Calculated properties

GaAgTe4 (P2/m), at p = 1 GPa by PBEsol (remark: without LO-TO splitting) -> top optical phonon 163 cm-1
Zr6CN5 (R32) by PET-OMat-S (machine-learned potential) -> volume 12.6 Å³/atom
Ga2AlBN4 (P3m1) by r²SCAN -> energy of formation -0.79 eV/atom
Na2HgSiS4 (I-42m), with the lattice vectors of Ag2HgSiS4 by PBEsol (remark: without LO-TO splitting) -> top optical phonon 544 cm-1
Zr2VFe3 (R-3m) by r²SCAN+rVV10 (remark: doubtful) -> density of states within about 0.2 eV of the Fermi level 0.747 states/eV per atom, spin polarisation near the Fermi level 25.18 %, largest spin moment on one atom 2.399 μB
ordered Sn0.25Ge0.75O (Pm) by LDA -> volume 15.2 Å³/atom
MgTiIrTl (F-43m) by HSE06 -> calculated band gap 1.07 eV
InTi2C (R3m) by PBEsol -> energy of formation -0.74 eV/atom
In2SSe2 (Cm) by PET-OMAD-S (machine-learned potential) -> energy of formation -0.49 eV/atom
ordered Ga0.25Al0.75P0.75Sb0.25 (Cm) by HISS -> bulk modulus 83 GPa
WSiC2 (Pmn2_1) by PBEsol (remark: without LO-TO splitting) -> top optical phonon 821 cm-1
TiSiC2 (R3m), +2% biaxial strain parallel to (0001) by SCAN+rVV10 -> energy relative to the unstrained cell 11.65 meV/atom, mean in-plane stress, positive in tension 7.781 GPa
AlB4N5 (R3m), at p = 20 GPa by PBEsol -> volume 6.4 Å³/atom
K3InI4 (I4/mmm), +3% strain along [100], no Poisson relaxation by PBEsol -> calculated smallest direct gap 2.130 eV
ordered AuIn0.5Al0.5SSe (C2) by revTPSS (remark: doubtful: it includes the strain energy of another functional's geometry) -> energy of formation -0.34 eV/atom
InSbSe3 (Cmc2_1), uniaxial strain ε = +3% along [100] by Hartree-Fock -> calculated smallest direct gap 6.001 eV; vs measured: unstrained InSbSe3 (Pnma): band gap 0.92 eV (optical measurement)
Zn6S4SeTe (P3m1) by PET-OMat-S (machine-learned potential) -> shear modulus (Hill average) 28.62 GPa, Young's modulus (Hill average) 73.97 GPa, elastic constant C11 97.99 GPa, elastic constant C12 41.39 GPa, elastic constant C13 34.84 GPa, elastic constant C33 116.6 GPa
NaSr2AsO (P4/mmm) by LDA -> volume 21.5 Å³/atom
Ba3OSe2 (P-3m1) by LDA -> calculated smallest direct gap 1.916 eV
ordered GaSe0.75S0.25 (P6_3mc), +1.2% biaxial strain parallel to (0001) by rVV10 -> energy relative to the unstrained cell 2.282 meV/atom, mean in-plane stress, positive in tension 1.195 GPa
Ge2Si3C3 (P3m1) by HSE06 -> lowest optical phonon at the zone centre (negative if imaginary) 62.78 cm⁻¹
Ba2ZrSnO6 (Fm-3m) by r²SCAN+rVV10 -> volume 14.4 Å³/atom
CoIr3Sb4Te4 (R3) by r²SCAN -> energy of formation -0.39 eV/atom
ordered Al0.5Ga0.5P (P-4m2), superlattice, 3/3 stacking by PBEsol -> volume 20.3 Å³/atom
ordered PbGe0.25Sn0.75 (Cmm2) by r²SCAN (remark: without LO-TO splitting) -> top optical phonon 189 cm-1
Ga3Al2N2As3 (R3m) by HSE06 -> volume 17.9 Å³/atom
Hf2NbCN2 (Imm2) by PBEsol -> energy of formation -1.43 eV/atom
Cd3ZnTe3S (Pmm2), +2% uniaxial strain along [001], other dimensions held by LDA (remark: doubtful: the gap is so narrow that the bands may be crossed or inverted) -> calculated band gap 0.08 eV
RbAlPH (P6_3mc), +1.5% biaxial strain parallel to (0001) by rev-vdW-DF2 -> energy relative to the unstrained cell 3.171 meV/atom, mean in-plane stress, positive in tension 1.518 GPa
MAX-phase Zr2InN, +1.5% biaxial strain parallel to (0001) by HSE06 -> lowest optical phonon at the zone centre (negative if imaginary) 66.50 cm⁻¹
Ca3S2BrCl (Cm) by PBEsol -> static permittivity 8.1
tetragonal perovskite KNbO3, uniaxial strain ε = +2% along [001] by HSE06 -> volume 13.1 Å³/atom; vs measured: unstrained KNbO3 (P4mm): volume 12.98 Å³/atom (diffraction)